DFT results

[MACE-MPA-0 (machine-learned potential)] AlNiCo [#156]: lowest optical-branch frequency at the BZ center (negative for an imaginary mode) = 111.5 cm⁻¹
[r²SCAN] ordered Si₀.₅Ge₂.₅N₄ [#6], neutral germanium vacancy (V_Ge) (site 3 of 5), cell size N_atoms = 28: average outward relaxation of the first-neighbor shell around the defect = 0.053 Å, largest atomic shift in the host crystal = 0.233 Å
[PBE] ordered In₀.₈Ga₀.₂As [#8], neutral antisite arsenic on the indium sublattice (As_In) (site 2 of 2), cell size N_atoms = 30: M_tot per cell = 0.086 μ_B, max. atomic spin moment ms = 0.010 μ_B
[PET-OMat-S (machine-learned potential)] NiPtGe₂ [#26], (010) slab, 18.2 Å slab: surface formation energy = 1.45 J m-2
[PBEsol] Hg₇RbK [#156] (remark: doubtful): a-axis length = 6.761 Å
[PBE+D4] cesium iodide (CsI) [#225]: cell volume per atom = 57.7 A^3/atom [measured: CsI (Pm-3m): volume = 47.62 Å³/atom (diffraction)]
[optB86b-vdW] ordered Zr₀.₅Ti₀.₅Si [#11], (100) slab, 15.4 Å slab: N(E) within ~0.2 eV of EF = 0.529 states/eV per atom
[PBE] Al4P3As [R3m] (remark: without LO-TO splitting): top zone-centre optical mode = 447 cm⁻¹
[HSE06@PBE] In2PAs [P-4m2]: calculated widest band gap in the vicinity of the Fermi level = 0.750 eV, calculated gap between the highest occupied and lowest unoccupied levels = 0.750 eV
[PBEsol] Sc3In2N5 [I4/mmm], (110) surface, 9.1 Å film: E_vac − E_CBM = 3.41 eV
[LDA] Sn₃S₄Se₂ [#8], atomically thin sheet, 1L (remark: doubtful): ionisation energy = 6.17 eV
[PBE] hafnium ditelluride (HfTe₂) [#164], neutral tellurium vacancy (V_Te), 27-atom supercell, Hf-rich conditions (remark: doubtful: it includes the strain energy of another functional's geometry): energy of formation = 1.36 eV
[PBEsol] ZrSiC₂ [#186], (101̄0) slab, 14.2 Å slab: ionisation energy = 3.24 eV
[PBE] Ge₃C [#156], neutral germanium vacancy (V_Ge) (site 6 of 6), cell size N_atoms = 32 (remark: doubtful: a label or description may not fit the structure that was computed): N(E) within ~0.4 eV of EF = 0.191 states/eV per atom
[PBE] InTiZrN [#187], neutral antisite indium on the titanium sublattice (In_Ti), 32 atoms per supercell, pure elements as reference: energy of formation = 3.60 eV
[PBEsol] MoTaSe₄ [#8], atomically thin sheet, 1L (remark: doubtful: it includes the strain energy of another functional's geometry): cleavage energy Ecl = 0.14 J m-2